formula  space group  case  observed  method  remark  result
Hf3RhCu2Al3  P31m  Ga-on-Al substitution, 1 in 9  -  PET-OMat-S (machine-learned potential)  -  substitution energy 0.09 eV
BaLaAuTe3  P21/m  -  -  DFT-HSE06  -  calculated widest gap near the Fermi level 0.961 eV; calculated gap between filled and empty levels 0.961 eV
LaAuIn3  Fmm2  -  -  DFT-PBEsol  -  calculated band gap 0.00 eV
Zr5AlC2  P-6m2  -  -  DFT-r2SCAN  -  density of states within about 0.4 eV of the Fermi level 0.495 states/eV per atom
NbRuNiAl  F-43m  (110) facet, 6.4 Å film  -  HISS  -  density of states within about 0.2 eV of the Fermi level 0.381 states/eV per atom
thortveitite-type indium disilicate  -  -  volume = 11.89 Å³/atom (300 K, diffraction)  vdW-DF3-opt1  -  volume 12.0 Å³ per atom
MoSi3C4  Pmm2  Ga-on-Si substitution (site 2 of 2), 8.33% Ga  -  r2SCAN+SOC  -  density of states within about 0.4 eV of the Fermi level 0.305 states/eV per atom
WC-type ZrSe  -  (11-20) facet, 21.2 Å film  -  PET-OMat-S (machine-learned potential)  -  surface energy 1.14 J/m²
InAl5As6  P1  neutral O interstitial, 36-atom cell, from the pure elements  -  SevenNet-0 (machine-learned potential)  -  formation energy -1.32 eV
KCaClBr2  Cmcm  -  -  DFT-r2SCAN  -  electron effective mass 0.77 electron masses
MoRhPt  I4mm  neutral Rh-on-Pt antisite, 27-atom cell  -  DFT-r2SCAN  -  mean outward shift of the defect site's first shell of neighbours -0.014 Å; largest shift of a host atom 0.018 Å
Cu5AlP  P4/mmm  neutral H interstitial, 28-atom cell, from the pure elements  -  DFT-HSE06  doubtful: it includes the strain energy of another functional's geometry  formation energy 0.40 eV
ilmenite zinc metastannate  -  Ta-on-Sn substitution, 25% Ta  undoped ZnSnO3 (R-3): band gap = 3.7 eV (powder, optical absorption)  DFT-PBEsol  -  calculated widest gap near the Fermi level 1.607 eV; calculated gap between filled and empty levels 0.000 eV
uranium oxytelluride (UOTe)  P4/nmm  neutral Te-site vacancy, 24-atom cell  -  DFT-PBEsol  doubtful  density of states within about 0.4 eV of the Fermi level 1.734 states/eV per atom; spin polarisation near the Fermi level 93.92 %
Pt2AgCuAl4  Pmm2  -  -  DFT-r2SCAN  -  density of states within about 0.4 eV of the Fermi level 0.251 states/eV per atom
β-cobalt aluminide  -  -  -  BLYP  -  density of states within about 0.4 eV of the Fermi level 0.559 states/eV per atom